Simulation summary

GGA-PBEsol predicts that rock-salt TiC has an electronic density of states near the Fermi level (within about 0.2 eV) of 0.150 states/eV per atom, a mean Fermi speed of 5.629 10⁵ m/s, a Hill-averaged shear modulus GH of 191.3 GPa, a modulus of elasticity (Hill average) of 464.0 GPa, a C11 of 559.9 GPa and a C12 of 123.3 GPa. In the lab, it shows a shear modulus of 186 GPa (single crystal, 298 K), a Young's modulus of 448 GPa (cubic), a C11 of 500 GPa (cubic, single crystal, 298 K) and a C12 of 113 GPa.
GGA-PBE predicts that rhombohedral CoMo [R3̄m] (remark: not the ground state) has a density ρ of 9.647 g/cc, a mean NN distance of 2.647 Å, a cell length a of 2.676 Å, a lattice constant c of 12.90 Å and a minimum Mo–neighbor distance d_min of 2.647 Å.